Calculated properties

- rutile-type calcium bromide, [110] axis strained uniaxially by +2%: GW (G0W0 from PBE) calculated band gap 6.8 eV
- ZnCd3MgTe5 [Cm], (001)-plane biaxial strain: -2%: r²SCAN mean electron mass 0.12 m_e
- SnBi2CaO6 [R-3], (0001)-plane biaxial strain: -1.5%: PBE+D3(BJ) (remark: doubtful) hole mass (harmonic mean over directions) 6.668 m_e
- hafnium silicon selenide [P4/nmm], (001)-plane biaxial strain: +2%: r²SCAN (remark: doubtful) energy relative to the unstrained cell 9.449 meV/atom
- YLaN2 [P4/mmm]: LDA (remark: doubtful: differences from other cells or methods may come from unequal k-meshes, smearings or other settings) lowest optical phonon at the zone centre (negative if imaginary) -369.6 cm⁻¹
- Ni [I4/mmm]: LDA density of states within about 0.2 eV of the Fermi level 1.596 states/eV per atom, mean Fermi velocity 2.950 10⁵ m/s, spin polarisation near the Fermi level -53.58 %, largest spin moment on one atom 0.545 μB; vs experimental value: Ni (Fm-3m): ordered moment 0.6 μB (for Ni, reduced to saturation at 0 K)
- ZrGeSi2O8 [C2]: rigid-ion Morse (force field) volume 16 Å³/atom
- ZnHgCd2Se4 [Cm]: r²SCAN+D3(BJ) calculated smallest direct gap 0.512 eV
- AgRu [P6_3/mmc]: LDA density of states within about 0.2 eV of the Fermi level 1.401 states/eV per atom, mean Fermi velocity 3.216 10⁵ m/s
- Ge7Si3 [R3m], -1% uniaxial strain along [11-20]: PET-OMAD-S (machine-learned potential) volume 22 Å³/atom
- Hf3Ge2 [P4/mbm]: TPSS density of states within about 0.2 eV of the Fermi level 0.679 states/eV per atom
- tetragonal SrTiO3 [I4/mcm]: GGA-PBEsol (remark: doubtful) lowest optical phonon at the zone centre (negative if imaginary) -66.13 cm⁻¹
- FeNi2Ge [P4/mmm], -2% biaxial strain in the (001) plane: SevenNet-0 (machine-learned potential) (remark: not the ground state) volume 11 Å³/atom
- Nb3TaC4 [C2/m], under an applied pressure of 3 GPa: GGA-PBE volume 11 Å³/atom
- δ′-niobium nitride, (0001)-plane biaxial strain: +1%: PET-OMat-S (machine-learned potential) (remark: without LO-TO splitting) top optical phonon 638 cm-1
- Ga2ZnTi [P4/mmm]: LDA density of states within about 0.2 eV of the Fermi level 0.307 states/eV per atom, mean Fermi velocity 6.330 10⁵ m/s